Compound & Space group & Case & Functional & Remark & Result & experimental value \\
\hline
alpha-copper(II) orthovanadate & - & - & HSE12s & - & calculated largest eigenvalue gap in the neighborhood of the Fermi level 3.879 eV; calculated E_gap (HOMO-LUMO) 3.879 eV; largest atomic spin magnetic moment 0.830 μB & band gap 2.18 eV (powder, diffuse reflectance) \\
InGa4N4Sb & Cm & - & DFT (PBEsol) & doubtful & density of states N(E) averaged over approximately EF ± 0.4 eV 0.155 states/eV per atom & - \\
Sr2Pt6BSb & R-3m & P substituting for B, 1 in 4 & BEEF-vdW & - & substitution energy E_sub 0.1 eV & - \\
BaAu₂InSn intermetallic & I-4m2, tetragonal & - & DFT (r2SCAN) & - & atomic volume 26 Å3/atom & - \\
Ti₆NO & R-3, rhombohedral & substitutional carbon impurity at the oxygen site, 1 out of 4 & DFT (PBEsol) & - & density of states N(E) averaged over approximately EF ± 0.4 eV 0.764 states/eV per atom & - \\
SrMoO₄ (strontium molybdate) & P2₁/c, monoclinic & (001) slab, film thickness 10.5 Å & hybrid DFT (HSE06) & - & calculated band gap 5.7 eV & - \\
Lu₅Sn₃O (lutetium tin oxide) & Fmmm, orthorhombic & substitutional phosphorus impurity at the oxygen site, 1 out of 4 & r2SCAN+SOC & - & density of states N(E) averaged over approximately EF ± 0.4 eV 0.557 states/eV per atom & - \\
NbW₂MoS₈ (niobium tungsten molybdenum sulfide) & P1, triclinic & substitutional chromium impurity at the tungsten site (site 1 of 2), 1 out of 6 & rVV10 & - & density of states N(E) averaged over approximately EF ± 0.4 eV 0.334 states/eV per atom & - \\